| Crystal | Space group | System | Method | Remark | Result | experiment |
|---|---|---|---|---|---|---|
| AlGa$_{2}$P$_{3}$ | No. 156 | indium dopant on an aluminum site (site 1 of 2), site fraction 1/8 | DFT-PBEsol | - | substitutional energy 0.89 eV | - |
| Hg$_{2}$MgTe$_{3}$ | No. 44 | - | HSEsol | - | calculated minimum direct band gap 0.844 eV | - |
| Cu$_{2}$S$_{2}$SiTe$_{2}$Zn | No. 42 | arsenic dopant on a sulfur site, site fraction 1/8 | r2SCAN+D4 | - | substitutional energy 1.27 eV | - |
| Ag$_{2}$HgS$_{2}$Se$_{2}$Sn | No. 42 | - | BEEF-vdW | doubtful: it includes the strain energy of another functional's geometry | ΔE$_{f}$ -0.21 eV per atom | - |
| Cu$_{6}$Ni$_{5}$Rh | No. 10 | - | hybrid DFT (HSE06) | doubtful: the cells may be in different spin or electronic states, so their differences needn't come from the stated change | spin polarization near the Fermi level -19.66 %; largest local magnetic moment (spin contribution) 1.012 μB | - |
| CaZn | No. 63 | neutral zinc-site vacancy, Ca-rich environment, 24 atoms per supercell | DFT (r2SCAN) | - | formation enthalpy 0.31 eV | - |
| La$_{2}$MnNiO$_{6}$ | No. 14 | - | hybrid DFT (HSE06) | - | calculated widest DOS gap near the Fermi level E$_{F}$ 2.920 eV; calculated energy separation between the highest filled and lowest empty states 2.920 eV; largest local magnetic moment (spin contribution) 2.822 μB | band gap = 1.4 eV; La2MnNiO6 (double perovskite): ordered moment = 3 μB (ceramic, for Mn, neutron diffraction) |
| Ca2Mn2O2SSe | P1 | Fe substituting for Mn (9-fold site), 1 in 8 | DFT (r2SCAN) | - | total magnetic moment per cell 1 μB; largest local magnetic moment (spin contribution) 3.952 μB | - |
| AlNbO$_{6}$Ti | No. 9 | germanium dopant on an aluminum site, site fraction 1/4 | r2SCAN+rVV10 | - | substitutional energy 4.51 eV | - |
| PH4Br | P4/nmm | neutral H vacancy, 48-atom cell, from the pure elements | PET-OMat-S+D3(BJ) (machine-learned potential) | - | formation enthalpy 1.11 eV | - |
| Ga$_{4}$PdSc$_{5}$(110) surface | No. 123 | 9.4-Å-thick slab | DFT (r2SCAN) | - | specific surface energy 1.29 J m⁻² | - |
| B$_{2}$CaH$_{16}$N$_{4}$ | No. 12 | - | rVV10 | - | calculated widest DOS gap near the Fermi level E$_{F}$ 5.513 eV; calculated energy separation between the highest filled and lowest empty states 5.513 eV | - |